1. CsKS (P4/nmm): HSE06 hybrid DFT a 5.142 angstrom, unit cell dimension c 8.278 angstrom, volumetric mass density 3.097 g cm⁻³, mean nearest-neighbour distance 3.250 angstrom
2. KDyTe2 (R-3m): HSE06 hybrid DFT total magnetic moment per atom 1.25 Bohr magnetons per atom
3. NaSrInF6 (P312), 7.5 GPa: r2SCAN meta-GGA change in cell volume -11.11 %
4. Hf2MoSiC4 (P3m1): r2SCAN-L V/N 13.7 A^3/atom
5. ordered BeCd0.5Zn0.5Te2 (P3m1): DFT (PBEsol) (remark: without LO-TO splitting) highest optical phonon frequency at Γ 481 1/cm
6. ordered Mg0.25Cd0.75S0.25Te0.75 (Amm2): r2SCAN meta-GGA calculated band gap E_g 1.05 eV
7. Co4NiPd3Si4 (I-42m): DFT-LDA total magnetic moment per atom 0.04 Bohr magnetons per atom
8. MgAl2O4 spinel (Fd-3m), -1% (110) biaxial strain: rigid-ion Morse (force field) V/N 9.3 A^3/atom [observed: unstrained MgAl2O4 (Fd-3m): volume = 9.42 Å³/atom (diffraction)]